Simulation summary

## intermetallic IrCuAl₂ (space group P4/mmm)
PBEsol results
remark: without LO-TO splitting
highest-frequency Γ mode without LO–TO splitting: 398 cm-1

## Ta2RuN3 (space group P-62m)
PBEsol results
remark: without LO-TO splitting
highest-frequency Γ mode without LO–TO splitting: 741 cm-1

## ScYAl2N4 (space group P4mm)
PBEsol results
remark: without LO-TO splitting
highest-frequency Γ mode without LO–TO splitting: 802 cm-1

## SiTiN₂ (space group R3̄m)
PET-MAD-S 1.6 (machine-learned potential) results
remark: without LO-TO splitting
highest-frequency Γ mode without LO–TO splitting: 780 cm-1

## wurtzite BP, biaxially strained by +2% in the (0001) plane
PET-OMAD-S (machine-learned potential) results
remark: without LO-TO splitting
highest-frequency Γ mode without LO–TO splitting: 760 cm-1
measured: unstrained BP (zinc blende, F-43m): highest zone-centre phonon = 794 cm⁻¹ (300 K, Raman scattering)

## hexagonal close-packed Lu
PET-OMAD-S (machine-learned potential) results
remark: without LO-TO splitting
highest-frequency Γ mode without LO–TO splitting: 112 cm-1

## AgAuSn2 (space group P-3m1)
r2SCAN results
remark: without LO-TO splitting
highest-frequency Γ mode without LO–TO splitting: 162 cm-1

## quartz (SiO₂) (space group P3₁21)
PBEsol results
remark: without LO-TO splitting
highest-frequency Γ mode without LO–TO splitting: 1140 cm-1
measured: highest zone-centre phonon = 1157 cm⁻¹ (1.5 K, infrared reflectivity fit)

## intermetallic ZrPd₂ (space group I4/mmm)
PBEsol results
remark: without LO-TO splitting
highest-frequency Γ mode without LO–TO splitting: 182 cm-1

## hexagonal TaB₂, biaxially strained by -1% in the (112̄0) plane
PET-MAD-S 1.6 (machine-learned potential) results
remark: without LO-TO splitting
highest-frequency Γ mode without LO–TO splitting: 858 cm-1

## Ga2InP3 (space group P3m1)
PBEsol results
remark: without LO-TO splitting
highest-frequency Γ mode without LO–TO splitting: 369 cm-1

## tantalum tungsten nitride Ta₂WN₃ (space group P6̄2m)
MACE-MPA-0 (machine-learned potential) results
remark: without LO-TO splitting
highest-frequency Γ mode without LO–TO splitting: 490 cm-1

## hcp Zn (space group P63/mmc), at 4 GPa
PBEsol results
remark: without LO-TO splitting
highest-frequency Γ mode without LO–TO splitting: 162 cm-1
measured: Zn (hcp, P63/mmc) at ambient pressure: highest zone-centre phonon = 4.57 THz (80 K, Γ3+ mode)

## gold sulfide Au₂S (space group Pn3̄m), biaxially strained by -1% in the (001) plane
PBEsol results
remark: without LO-TO splitting
highest-frequency Γ mode without LO–TO splitting: 413 cm-1

## rock-salt LaS (space group Fm3̄m), biaxially strained by -1.6% in the (001) plane
r2SCAN results
remark: without LO-TO splitting
highest-frequency Γ mode without LO–TO splitting: 280 cm-1

## B₆P (space group R3̄m)
PBEsol results
remark: without LO-TO splitting
highest-frequency Γ mode without LO–TO splitting: 1059 cm-1